DFT results

At the TPSS level, GeSiC2 (space group P3m1) shows a density of states within about 0.4 eV of the Fermi level of 0.154 states/eV per atom. According to PBEsol, Heusler AlNi2Ti has a formation energy of -0.64 eV/atom. At the MEAM (force field) level, Mn3Fe7 (space group P3m1) shows a shear modulus (Hill average) of 41.93 GPa, a Young's modulus (Hill average) of 115.8 GPa, an elastic constant C11 of 222.7 GPa, an elastic constant C12 of 142.9 GPa, an elastic constant C13 of 117.1 GPa and an elastic constant C33 of 254.7 GPa. According to optB88-vdW, CoCl2 (cobalt chloride) (space group Fm-3m) (remark: not the ground state) has a volume of 19.1 Å³/atom. As measured, CoCl2 (R-3m) has a volume of 21.09 Å³/atom (diffraction). At the PBEsol level, GeHf6C6Sn (space group R3m) shows a volume of 16.7 Å³/atom. According to HSE06+D3, V2MgO2F8 (space group C2/m) has a lattice constant a of 8.523 Å, a lattice constant b of 6.410 Å, a lattice constant c of 7.624 Å, a density of 2.770 g/cm³, a mean distance to the nearest neighbour of 1.750 Å and a β of the conventional cell of 116.8 °. According to HSE06, CsGaTe2 (space group Ama2) (+1.5% shear strain between [100] and [001]) has an electron effective mass of 0.74 m_e. At the MACE-MPA-0 (machine-learned potential) level, TiW6Al (space group P4/mmm) shows a bulk modulus of 272 GPa.